Computed values

Compound, Space group, experiment, Theory, Volume [Å³/atom]
RbTl2PuI6, R3, -, r²SCAN+U, 50.0
CrFe14Co, Cmmm, -, r2SCAN meta-GGA, 11.7
Mg2MoCo5B2, P4/mbm, -, r2SCAN meta-GGA, 11.0
Li3Cu2W4O16, P1, -, r2SCAN meta-GGA, 11.0
ZrZnGe, Pnma, -, r2SCAN meta-GGA, 17.1
Na2SrPbCl6, R3, -, r²SCAN+rVV10, 27.8
V11FeB8, P2/m, -, r2SCAN meta-GGA, 9.7
K2IrBr4Cl2, C2/m, -, r²SCAN+rVV10, 27.8
Ti3Pd3Au2, P4/mmm, -, r2SCAN meta-GGA, 16.0
Na3PaI2Cl6, C2/m, -, r²SCAN+rVV10, 31.1
Y9Mg5Rh4, P4/mmm, -, r2SCAN meta-GGA, 24.7
Ca2NiWO6, C2/m, Ca2NiWO6 (P21/c): volume = 11.50 Å³/atom (diffraction), r²SCAN+U, 11.6